Calculated properties

## Fe5Ge2Te2 (P-3m1)
r2SCAN meta-GGA results
volume: 18 Å³/atom

## HoScO3 (Cm)
r2SCAN meta-GGA results
volume: 12 Å³/atom
measured: HoScO3 (Pnma): volume = 12.26 Å³/atom (diffraction)

## orthorhombic Sc5Co2In4 (Pbam, orthorhombic)
r2SCAN meta-GGA results
volume: 20 Å³/atom

## monoclinic NaMn2O4 (C2/c, monoclinic)
r2SCAN meta-GGA results
volume: 11 Å³/atom

## TlBa2PaO6 (P21/c)
r2SCAN meta-GGA results
volume: 17 Å³/atom

## beta-Cr2N (P-31m)
DFT (PBE) results
volume: 10 Å³/atom
measured: volume = 9.97 Å³/atom (diffraction)

## trigonal Cu3Co2V2O10 (P-3m1, trigonal)
r2SCAN meta-GGA results
volume: 17 Å³/atom

## monoclinic Bi2Se2ICl (P21/m, monoclinic)
r2SCAN+D3 results
volume: 31 Å³/atom

## cubic Co2CrAl (Fm-3m, cubic)
r2SCAN meta-GGA results
volume: 11 Å³/atom

## chalcostibite copper antimony disulfide (Pnma, orthorhombic), non-spin-polarized
DFT (PBE) results
volume: 21 Å³/atom
measured: CuSbS2 (Pnma): volume = 20.70 Å³/atom (diffraction)

## orthorhombic RuOBr2 (Immm, orthorhombic)
r2SCAN meta-GGA results
volume: 22 Å³/atom

## triclinic VBrOF6 (P-1, triclinic)
r2SCAN+D4 results
volume: 15 Å³/atom